Simulation summary

With r²SCAN+rVV10, we obtain for ReTe2Cl12 (space group P-1) (+1.2% [001] uniaxial strain) a mean atomic volume of 26.9 A^3/atom. In the lab, unstrained ReTe2Cl12 (R-3) shows a volume of 28.20 Å³/atom (diffraction).